First-principles data

When fluorite-type SnO2 (Fm-3m) is calculated with r²SCAN (remark: doubtful: it includes the strain energy of another functional's geometry), the ΔE relative to P6222 is -204.9 meV per atom. When orthorhombic Ag2IBr (#74) is calculated with LDA (remark: doubtful: it includes the strain energy of another functional's geometry), the relative energy vs. P4/nmm ordering is -2.874 meV per atom. We ran revTPSS on hexagonal TaMn2 (#194) (remark: doubtful) and found that its largest on-site spin moment is 0.871 μ_B. We ran PBE on rhombohedral TiCo2Ni (#166) and found that its largest on-site spin moment is 0.940 μ_B. When monoclinic Na2CoGaO4 (#12) (uniaxially strained by +2.4% along [010], zero transverse strain) is calculated with PBEsol, the average distance from each atom to its closest neighbor is 2.051 Å, the min. Ga–1NN distance is 1.996 Å and the longest Ga–neighbour distance in the first coordination sphere is 2.029 Å. When orthorhombic Cd2ZnS2Se (#44) (under uniaxial strain of +1% in the [100] direction) is calculated with Stillinger-Weber (force field), the energy relative to the unstrained structure is 0.759 meV per atom and the uniaxial stress (tension positive) is 1.008 GPa. We ran MACE-MPA-0 (machine-learned potential) on orthorhombic MgCd2SnO4 (#38) and found that its formation energy from the elements is -1.48 eV per atom. When orthorhombic MnFe2Pt2Co7 (#25) is calculated with PBE, the DOS within ~0.4 eV of E_F is 1.112 states/eV per atom, the spin polarisation of the electronic states near the Fermi level is -47.32 % and the largest on-site spin moment is 3.306 μ_B. When In2ClI (Amm2) (+1.5% uniaxial strain along [010], other dimensions held) is calculated with HSE06@PBE, the calculated energy band gap is 1.36 eV. When monoclinic HfZrSi2O8 (#3) is calculated with PBE, the volumetric mass density is 5.469 g/cm³, the average distance from each atom to its closest neighbor is 1.834 Å, the length of lattice vector a is 5.325 Å, the b is 5.384 Å, the lattice parameter c is 5.421 Å and the β angle of the conventional unit cell is 117.5 °. We ran LDA on YNi5 (P6/mmm) (remark: doubtful) and found that its formation energy from the elements is -0.35 eV per atom. In the lab, it shows a formation enthalpy of -204.6 kJ/mol (298 K, experimental value quoted from Pasturel et al.). We ran MACE-MPA-0 (machine-learned potential) on tetragonal CO2 (#136) (pressure: 4 GPa) and found that its H − H(P41212) is 972.8 meV per atom. When tetragonal Sn4C3Ge (#115) is calculated with r²SCAN, the formation energy from the elements is 0.71 eV per atom. When rhombohedral In5P4As (#160) is calculated with SevenNet-l3i5+D3(BJ) (machine-learned potential), the lowest zone-center optical phonon frequency (negative if imaginary) is 40.65 1/cm. When a nanosheet of Zr3S2Se4 is calculated with LDA, the IP is 5.83 eV. When tetragonal Pb2SnTiO6 (#123) is calculated with LDA, the formation energy from the elements is -2.19 eV per atom.